DFT results

With rVV10, we obtain for SbS2 in #12 an atomic volume of 24.3 Å³ per atom.
With rVV10, we obtain for the niobium rhenium molybdenum selenide NbReMo2Se8 in #25 (remark: without LO-TO splitting) a highest Γ-point phonon frequency of 310 cm⁻¹.
With DFT (PBEsol), we obtain for CsCl-type ruthenium monoaluminide (-0.5% equibiaxial strain in (110)) an electronic DOS in a window of about ±0.2 eV centered on the Fermi energy of 0.771 states/eV per atom, a mean Fermi velocity ⟨v_F⟩ of 5.709 10⁵ m/s, an isotropically averaged Drude plasma energy of 7.908 eV, a direction-averaged ρλ of 5.516 10⁻¹⁶ Ω m², an E_strain of 0.874 meV per atom and a half-trace of the in-plane stress tensor (compression negative) of -2.191 GPa.
Calculations on the barium strontium oxide BaSr2O3 in #71 with HSE06 hybrid DFT yield an a-axis lattice constant of 3.721 Å, a lattice constant b of 5.293 Å, a cell parameter along the c axis of 11.24 Å, a ρ_calc of 5.406 g/cc and a mean NN distance of 2.575 Å.
Calculations on the indium bismuth phosphide In8Bi3P5 in #119 with DFT-LDA (remark: doubtful: it includes the strain energy of another functional's geometry) yield a formation energy per atom of -0.05 eV/atom.
Calculations on IrIn2 in I4/mcm with DFT (PBEsol) yield a c-axis resistivity–mean free path product of 12.97 10⁻¹⁶ Ω m², a Poisson's ratio from the Hill-averaged bulk and shear moduli of 0.326, a longitudinal sound speed in the polycrystalline material of 3.852 km/s, a transverse elastic wave velocity in the polycrystal of 1.959 km/s and a Debye temperature Θ_D from the average sound velocity of 242.2 K.
Calculations on Fe7Co intermetallic in #166 with PBEsol+SOC yield an electronic DOS in a window of about ±0.2 eV centered on the Fermi energy of 0.800 states/eV per atom, a largest atomic spin magnetic moment of 2.527 μ_B and a maximum absolute local orbital moment of 0.078 μ_B.
With DFT (PBEsol), we obtain for the lutetium niobium sulfide LuNbS4 in #15 a Hill-averaged shear modulus G_H of 36.27 GPa, an aggregate Young's modulus Y (VRH) of 95.09 GPa, a Poisson's ratio from the Hill-averaged bulk and shear moduli of 0.311, a longitudinal sound speed in the polycrystalline material of 4.930 km/s, a transverse elastic wave velocity in the polycrystal of 2.583 km/s and a Debye temperature Θ_D from the average sound velocity of 316.0 K.
Calculations on TiAgAl6 intermetallic in #123 with HSE06 hybrid DFT yield an electronic DOS in a window of about ±0.2 eV centered on the Fermi energy of 0.475 states/eV per atom.
Calculations on moganite (silicon(IV) oxide) with r2SCAN meta-GGA yield an a-axis lattice constant of 13.79 Å, a lattice constant b of 4.867 Å, a cell parameter along the c axis of 8.718 Å, a ρ_calc of 2.627 g/cc, a mean NN distance of 1.612 Å and a ∠(a, c) of the conventional cell of 128.9 °. In experiments on SiO2 (phase not stated), the density is 2.65 g/cm³ (crystalline).
Calculations on Nb3Ir intermetallic in #223 with r2SCAN meta-GGA yield an electronic DOS in a window of about ±0.2 eV centered on the Fermi energy of 0.565 states/eV per atom.
Calculations on the sodium beryllium arsenide NaBeAs in #187 with r2SCAN meta-GGA yield an atomic volume of 19.0 Å³ per atom. In the lab, NaBeAs (P63/mmc) shows a volume of 18.85 Å³/atom (diffraction).
With DFT (PBEsol), we obtain for Au2Al intermetallic in #194 an atomic volume of 17.1 Å³ per atom.
With SCAN, we obtain for MgRhPtAu intermetallic in #47 (remark: doubtful: it includes the strain energy of another functional's geometry) a formation energy per atom of -0.45 eV/atom.
With DFT-LDA, we obtain for face-centered cubic iridium (-2.25% strain along the [111] axis, no transverse cell relaxation) a bulk resistivity × MFP, basal plane of 3.564 10⁻¹⁶ Ω m², a c-axis resistivity–mean free path product of 3.766 10⁻¹⁶ Ω m², an E_strain of 18.35 meV per atom and a uniaxial stress (+ tensile, − compressive) of -19.13 GPa.
With MS0, we obtain for Ti2TaSn intermetallic in #63 an electronic DOS in a window of about ±0.2 eV centered on the Fermi energy of 0.825 states/eV per atom.
Calculations on magnesium carbodiimide in #194 with HSE06 hybrid DFT yield an a-axis lattice constant of 3.268 Å, a cell parameter along the c axis of 9.406 Å, a ρ_calc of 2.455 g/cc, a mean NN distance of 1.466 Å, a minimum distance from N to its nearest neighbors of 1.221 Å and a first-shell N bond distance (max.) of 1.221 Å.
With r2SCAN+SOC, we obtain for Ca4N2HBr in #166 an atomic volume of 18.1 Å³ per atom.
With rev-vdW-DF2, we obtain for rhombohedral dibismuth tritelluride (+3% uniaxial strain parallel to [11-20]) (remark: without LO-TO splitting) a highest Γ-point phonon frequency of 135 cm⁻¹. When unstrained Bi2Te3 (R-3m) is measured, the highest zone-centre phonon is 134 cm⁻¹ (single crystal, 298 K, A1g Raman mode, bulk, Raman spectroscopy).
Calculations on the barium calcium oxide BaCa2O3 in #71 with r2SCAN meta-GGA yield a lowest q = 0 optical phonon frequency ν_opt (minus sign if imaginary) of -99.90 cm⁻¹.
With HSE06 hybrid DFT, we obtain for the sodium indium rhodium chloride Na2InRhCl6 in #146 (constrained to the Na2LiRhCl6 lattice) a largest atomic spin magnetic moment of 1.694 μ_B.
With DFT-LDA, we obtain for the lithium rhodium lead silicide Li4Rh4PbSi3 in #107 an electronic DOS in a window of about ±0.4 eV centered on the Fermi energy of 0.237 states/eV per atom.
Calculations on C49 zirconium disilicide (P = 12 GPa) with MS-PBEl yield an atomic volume of 15.4 Å³ per atom. Experiment gives ZrSi2 (Cmcm) at ambient pressure a volume of 16.71 Å³/atom (diffraction).
With GW (G₀W₀@HSE06), we obtain for FePS in #14 a calculated minimum direct band gap of 1.436 eV.
With HSE12s, we obtain for rhombohedral elemental antimony in #166 (-1.5% equibiaxial strain in (10-10)) a lowest q = 0 optical phonon frequency ν_opt (minus sign if imaginary) of 117.1 cm⁻¹.
With DFT (PBEsol), we obtain for CuAgBi intermetallic in #186 (constrained to the CuInBi lattice) a lowest q = 0 optical phonon frequency ν_opt (minus sign if imaginary) of 23.51 cm⁻¹.
With DFT (PBEsol), we obtain for SrIrPdGa2 intermetallic in #119 a bulk modulus B of 92 GPa.
With DFT (PBEsol), we obtain for the tantalum ruthenium nitride TaRuN2 in #51 a Debye temperature Θ_D from the average sound velocity of 559.2 K.
With SevenNet-l3i5+D3(BJ) (machine-learned potential), we obtain for Li3Au3H4F2 in #8 a bulk modulus B of 38 GPa.
Calculations on Hf2Si2TeSe in #99 with HSE06 hybrid DFT (remark: doubtful: it includes the strain energy of another functional's geometry) yield a formation energy per atom of -0.94 eV/atom.
Calculations on CuAgCdGeS2Te2 in #5 with DFT (PBEsol) (remark: without LO-TO splitting) yield a highest Γ-point phonon frequency of 312 cm⁻¹.
Calculations on TiMo3S5Se3 in #156 with optB86b-vdW (remark: doubtful: it includes the strain energy of another functional's geometry) yield a formation energy per atom of -0.81 eV/atom.